Simulation summary

| crystal | space group | system | observed | method | remark | result |
|---|---|---|---|---|---|---|
| NbNiSi | P4/nmm | - | - | PBEsol+DMFT | - | largest screened d-shell local moment in the paramagnetic phase 0.100 μB; maximum instantaneous local moment of a d shell 1.721 μB; effective mass enhancement 1.235 |
| Hg2SiTe4 | No. 121 | - | - | DFT-PBEsol | without LO-TO splitting | maximum zone-center phonon frequency (no LO-TO splitting) 353 cm⁻¹ |
| (010) Ca6GaZn5 surface | No. 65 | film thickness 7.6 Å | - | DFT-HSE06 | doubtful | density of states N(E) averaged over approximately E_F ± 0.2 eV 0.643 states/eV per atom |
| (100) MoNTi surface | No. 129 | film thickness 6.1 Å | - | MS1 | doubtful: it includes the strain energy of another functional's geometry | surface energy σ 2.9 J/m^2 |
| Hf3Co | Cmcm | neutral Hf vacancy (15-fold site), 24-atom cell, Co-rich | - | DFT (LDA) | doubtful: it includes the strain energy of another functional's geometry | E_form 3.1 eV |
| (10-10) AsS2Sc3 surface | No. 164 | film thickness 12.9 Å | - | PET-MAD-S 1.6 (machine-learned potential) | - | surface energy σ 1.4 J/m^2 |
| CsNiBr3 | P63/mmc | - | volume = 29.66 Å³/atom (100 K, diffraction) | DFT-HSE06 | - | mean atomic volume 32 A^3/atom |
| Cd5S6Zn | No. 6 | neutral missing Cd atom (site 5 of 5), relative to the pure elements, supercell of 24 atoms | - | PET-OMat-S+D3(BJ) (machine-learned potential) | - | E_form 4.0 eV |
| wolframite-type scandium tantalate | - | Bi atom occupying a Ta lattice site, 1 out of 4 | - | DFT-HSE06 | - | substitutional energy 8.3 eV |
| ScMn4Al8 | I4/mmm | neutral Al-on-Mn antisite, 26-atom cell, from the pure elements | - | DFT-HSE06 | doubtful: it includes the strain energy of another functional's geometry | E_form -1.2 eV |
| Ir2Si2Sr | No. 139 | - | - | DFT-r2SCAN | - | density of states N(E) averaged over approximately E_F ± 0.4 eV 0.261 states/eV per atom |
| Y4Ir2Pd | R-3m | - | - | r2SCAN+SOC | doubtful: it includes the strain energy of another functional's geometry | formation energy per atom -0.9 eV atom⁻¹ |
| (100) Cs4O4Rh surface | No. 87 | film thickness 17.2 Å | - | r2SCAN+D3(BJ) | not the ground state | total magnetic moment per atom 0.3 μ_B/atom |
| Fe5Ni7 | No. 65 | - | - | OFR2 | - | density of states N(E) averaged over approximately E_F ± 0.4 eV 0.962 states/eV per atom; spin polarization near E_F -51.39 %; largest local magnetic moment (spin contribution) 2.712 μB |
| (100) Cl5Fr2OW surface | No. 107 | film thickness 10.7 Å | - | DFT-r2SCAN | - | surface energy σ 0.1 J/m^2 |
| SrLaZn2Si2 | P-3m1 | (11-20) surface, 10.5 Å film | - | DFT-r2SCAN | - | density of states N(E) averaged over approximately E_F ± 0.2 eV 0.482 states/eV per atom |